r²SCAN run on MoRu (space group P4/mmm), in the unit cell of MoCu finished: DOS within ~0.2 eV of EF = 1.152 states/eV per atom, average electron speed at the Fermi level = 5.832 10⁵ m/s
PBE run on murdochite-type Ni6MnO8 (space group Fm-3m) (remark: not the ground state) finished: unit-cell parameter a = 8.397 angstrom, ρ = 6.004 g cm⁻³, mean NN distance = 2.011 angstrom [measured: a = 8.306 Å (cubic, powder X-ray diffraction)]
GLLB-SC run on AlB7N8 (space group Cm) finished: electron effective mass = 1.64 m₀
PBE run on Ti6GaPb (space group P-6m2) finished: V/N = 17.5 Å³/atom
PET-OMat-S+D3(BJ) (machine-learned potential) run on SrReH9 (space group P63/mmc) finished: polycrystalline shear modulus in the Voigt-Reuss-Hill approximation = 30.34 GPa, E_VRH = 71.71 GPa, c11 = 84.36 GPa, c12 = 2.91 GPa, c13 = 19.70 GPa, c33 = 86.57 GPa
PBE run on Ag5CuSn2 (space group Pmm2), -1.2% uniaxial strain along [100] finished: DOS within ~0.2 eV of EF = 0.293 states/eV per atom, energy difference ΔE with respect to the unstrained lattice = 0.605 meV per atom, stress along the uniaxial loading direction (positive for tension) = -0.775 GPa
PBEsol run on Li2MgPb (space group P6_3/mmc) finished: V/N = 22.1 Å³/atom [measured: Li2MgPb (Fm-3m): volume 19.49 Å³/atom (diffraction)]
PBEsol run on Nb2N (diniobium nitride) (space group P-31m), in the unit cell of V2N finished: mean NN distance = 1.974 angstrom, avg. NN distance at the Nb site (3 neighbors) = 1.979 angstrom
WC run on Sc6FeSb2 (space group P-62m) finished: DOS within ~0.2 eV of EF = 0.954 states/eV per atom
MACE-MPA-0 (machine-learned potential) run on PbSrHfNbO6 (space group F-43m), -1.5% biaxial strain in the (001) plane finished: V/N = 13.8 Å³/atom
PBE run on CuAu-ordered GaAlN2 (space group P-4m2) finished: unit-cell parameter a = 3.168 angstrom, lattice constant c = 4.462 angstrom, ρ = 4.624 g cm⁻³, mean NN distance = 1.923 angstrom, minimum first-shell distance around Ga = 1.969 angstrom, maximum first-shell bond length around gallium = 1.969 angstrom
r²SCAN run on ZnGeTe2 (space group P4/mmm), in the unit cell of ZnCdTe2 finished: mean NN distance = 2.964 angstrom, avg. NN distance at the Ge site (6 neighbors) = 2.966 angstrom
PBEsol run on AgCuIn (space group P3m1) finished: computed band-gap energy = 0.00 eV
r²SCAN run on HfZr2SiN4 (space group Pmm2) finished: ρ = 8.372 g cm⁻³, mean NN distance = 2.111 angstrom, unit-cell parameter a = 3.006 angstrom, unit-cell edge length b = 4.493 angstrom, lattice constant c = 6.536 angstrom, avg. NN distance at the Si site (6 neighbors) = 2.062 angstrom
PBE run on layered hexagonal scandium nitride finished: ρ = 3.620 g cm⁻³, mean NN distance = 2.151 angstrom, unit-cell parameter a = 3.725 angstrom, lattice constant c = 4.501 angstrom, avg. NN distance at the Sc site (4 neighbors) = 2.176 angstrom [measured: ScN (cubic, Fm-3m): density 4.21 g/cm³ (theoretical (fully dense) density)]
PBEsol run on Ba2SrTi3O9 (space group Cmmm), (001)-plane biaxial strain: +3%, cell clamped out of plane finished: mean NN distance = 2.167 angstrom, minimum first-shell distance around O = 1.975 angstrom, maximum first-shell bond length around oxygen = 2.061 angstrom
HSE06 run on CoS2 (space group Pa-3) finished: computed band-gap energy = 0.00 eV [measured: band gap 0 eV (a metal, no gap)]
r²SCAN run on LiCuS (space group P6_3/mmc), ε_biax = +1% in the (0001) plane finished: harmonic average of the effective mass of holes over crystal directions = 0.359 m₀, energy difference ΔE with respect to the unstrained lattice = 2.172 meV per atom, average in-plane stress (tensile positive) = 2.304 GPa
MACE-MPA-0 (machine-learned potential) run on Ir4GeSi (space group P-6m2), P = 6 GPa finished: V/N = 14.0 Å³/atom
PBE run on Cd3ZnO4 (space group Pm-3m) finished: V/N = 13.0 Å³/atom
PBE run on Pb2SnTiO6 (space group P4mm) finished: V/N = 13.8 Å³/atom
PBE+D3(BJ) run on TaHfSe4 (space group P-6m2), in the unit cell of TaMoSe4 finished: computed band-gap energy = 0.00 eV
HSE06@PBE run on Cs2HgTe2 (space group Pbam) finished: computed Eg (direct) = 2.559 eV
PBEsol run on Cs2LiGaCl6 (space group P4/mmm) finished: unit-cell parameter a = 4.998 angstrom, lattice constant c = 10.39 angstrom, ρ = 3.553 g cm⁻³, mean NN distance = 2.604 angstrom